Simulation summary

* AgCu7 (space group P-6m2, #187): GFN1-xTB (tight binding) min. optical phonon freq. at Γ (imag. as negative) -68.62 1/cm
* PbHg2SeTe2 (space group I4/mmm, #139): GGA-PBEsol volume per atom 27 Å^3/atom
* Mg2La3LuO8 (space group Amm2): MACE-MPA-0 (machine-learned potential) ΔHf -3.3 eV/atom
* Hf4Ag3PdCu4 (space group Amm2, #38): GGA-PBEsol volume per atom 16 Å^3/atom
* CoPd3Au2Sn8 (space group Pm, #6): HSE06 ΔHf -0.3 eV/atom
* Sr3V2O8 (space group R-3m, #166), -1.5% uniaxial strain along [1-100]: r²SCAN cell parameter a 5.562 Å, unit cell dimension c 20.23 Å, mass density 4.484 g cm⁻³, mean distance to the closest neighbouring atom 1.888 Å, shortest center-to-vertex distance in the O coordination polyhedron 1.700 Å, longest O bond length in the first coordination shell 1.718 Å [measured: unstrained Sr3V2O8 (R-3m): a = 5.62, c = 20.113 Å (powder, 295 K, X-ray diffraction)]
* Al2TeS4 (space group C2/m, #12): HSE06+D3 volume per atom 24 Å^3/atom
* La2MnCuSi4 (space group Amm2, #38): GGA-PBEsol DOS within ~0.2 eV of EF 0.651 states/eV per atom, spin polarization ratio near the Fermi energy -39.27 %, max. atomic spin moment ms 2.053 μB
* Sn3S4Se2, sheet, +0.75% biaxial strain in its plane: GGA-PBEsol hole effective mass mh* harmonically averaged over directions 0.405 m_0, strain energy 1.117 meV atom⁻¹, mean in-plane 2D stress (positive = tensile) 0.635 N/m
* KIrSe2 (space group P-3m1, #164): HSE06 computed minimum direct band gap 2.203 eV, G_Hill 36.91 GPa, Young's modulus (Voigt–Reuss–Hill average) 93.05 GPa, stiffness matrix element C11 143.8 GPa, stiffness matrix element C12 46.96 GPa, stiffness matrix element C13 32.83 GPa
* Mo16AgAu (space group C2/m, #12): GGA-PBEsol computed electronic band gap 0.0 eV
* MgSn4Se5 (space group R-3m, #166): r²SCAN DOS within ~0.2 eV of EF 0.024 states/eV per atom